Crystal & Space group & expt. & Theory & Result \\
\hline
La$_3$Si$_6$N$_{11}$ & P4bm & - & PBEsol, quasi-harmonic to first order & average linear thermal expansion coefficient at 300 K (PBEsol) 3.3 ppm/°C; mean linear CTE (300–1000 K, PBEsol) 4.6 ppm/°C; mode-averaged Grüneisen parameter at 300 K calculated with the PBEsol functional 0.70; α$_V$ B$_T$ (300 K, PBEsol) 1.48 MPa/K; axial thermal expansivity α$_a$ at T = 300 K using the PBEsol functional 4 ppm/°C; axial thermal expansivity in the b direction at 300 K from DFT-PBEsol 4 ppm/°C \\
ScHfCo$_4$ & F$\bar{4}$3m & - & PBEsol, quasi-harmonic to first order & average linear thermal expansion coefficient at 300 K (PBEsol) 9.2 ppm/°C; mean linear CTE (300–1000 K, PBEsol) 10.1 ppm/°C; mode-averaged Grüneisen parameter at 300 K calculated with the PBEsol functional 1.75; α$_V$ B$_T$ (300 K, PBEsol) 5.41 MPa/K \\
perovskite CaMnO$_3$ & Pnma & linear thermal expansion coefficient 15.6 10⁻⁶/K (300 to 773 K, optical shadow method) & PBEsol, quasi-harmonic to first order & average linear thermal expansion coefficient at 300 K (PBEsol) 8.9 ppm/°C; mean linear CTE (300–1000 K, PBEsol) 10.7 ppm/°C; mode-averaged Grüneisen parameter at 300 K calculated with the PBEsol functional 1.59; α$_V$ B$_T$ (300 K, PBEsol) 5.05 MPa/K \\
Zn2SiO4 & I-42d & Zn2SiO4 (willemite, R-3): linear thermal expansion coefficient 0.8 10⁻⁶/K (300 K, average over axes), Grüneisen parameter 0.52 (high-temperature limit, thermal expansion) & PBEsol, quasi-harmonic to first order & average linear thermal expansion coefficient at 300 K (PBEsol) 2.2 ppm/°C; mean linear CTE (300–1000 K, PBEsol) 3.7 ppm/°C; mode-averaged Grüneisen parameter at 300 K calculated with the PBEsol functional 0.36; α$_V$ B$_T$ (300 K, PBEsol) 0.93 MPa/K \\
α-TbB$_3$O$_6$ & - & - & PBEsol, quasi-harmonic to first order & average linear thermal expansion coefficient at 300 K (PBEsol) 8.6 ppm/°C; mean linear CTE (300–1000 K, PBEsol) 10.0 ppm/°C; mode-averaged Grüneisen parameter at 300 K calculated with the PBEsol functional 1.19; α$_V$ B$_T$ (300 K, PBEsol) 2.96 MPa/K; axial thermal expansivity α$_a$ at T = 300 K using the PBEsol functional 1.9 ppm/°C; axial thermal expansivity in the b direction at 300 K from DFT-PBEsol 9.6 ppm/°C \\
MnCoB2 & Pmn21 & - & PBEsol, quasi-harmonic to first order & average linear thermal expansion coefficient at 300 K (PBEsol) 6.5 ppm/°C; mean linear CTE (300–1000 K, PBEsol) 8.0 ppm/°C; mode-averaged Grüneisen parameter at 300 K calculated with the PBEsol functional 1.49; α$_V$ B$_T$ (300 K, PBEsol) 5.76 MPa/K \\
Nd2Zn6Ge3 & P-62m & - & PBEsol, quasi-harmonic to first order & average linear thermal expansion coefficient at 300 K (PBEsol) 16.3 ppm/°C; mean linear CTE (300–1000 K, PBEsol) 16.8 ppm/°C; mode-averaged Grüneisen parameter at 300 K calculated with the PBEsol functional 1.92; α$_V$ B$_T$ (300 K, PBEsol) 4.22 MPa/K \\
KNa4Ca4(AsO4)4F & I-4 & - & PBEsol, quasi-harmonic to first order & average linear thermal expansion coefficient at 300 K (PBEsol) 19.0 ppm/°C; mode-averaged Grüneisen parameter at 300 K calculated with the PBEsol functional 1.47; α$_V$ B$_T$ (300 K, PBEsol) 3.60 MPa/K \\
Lu$_3$Au$_3$Sb$_4$ & I$\bar{4}$3d & - & PBEsol, quasi-harmonic to first order & average linear thermal expansion coefficient at 300 K (PBEsol) 13.2 ppm/°C; mean linear CTE (300–1000 K, PBEsol) 13.4 ppm/°C; mode-averaged Grüneisen parameter at 300 K calculated with the PBEsol functional 2.06; α$_V$ B$_T$ (300 K, PBEsol) 3.63 MPa/K \\
Mg$_4$B$_6$O$_{13}$ & I$\bar{4}$3m & - & PBEsol, quasi-harmonic to first order & average linear thermal expansion coefficient at 300 K (PBEsol) 3.2 ppm/°C; mean linear CTE (300–1000 K, PBEsol) 5.5 ppm/°C; mode-averaged Grüneisen parameter at 300 K calculated with the PBEsol functional 0.66; α$_V$ B$_T$ (300 K, PBEsol) 1.63 MPa/K \\
TlRaO$_3$ & Pm$\bar{3}$m & - & PBEsol, quasi-harmonic to first order & average linear thermal expansion coefficient at 300 K (PBEsol) 25.5 ppm/°C; mode-averaged Grüneisen parameter at 300 K calculated with the PBEsol functional 3.10; α$_V$ B$_T$ (300 K, PBEsol) 7.28 MPa/K \\
LaCuO$_2$ & P6$_3$/mmc & - & PBEsol, quasi-harmonic to first order & average linear thermal expansion coefficient at 300 K (PBEsol) 3.0 ppm/°C; mean linear CTE (300–1000 K, PBEsol) 4.0 ppm/°C; mode-averaged Grüneisen parameter at 300 K calculated with the PBEsol functional 0.50; α$_V$ B$_T$ (300 K, PBEsol) 0.98 MPa/K \\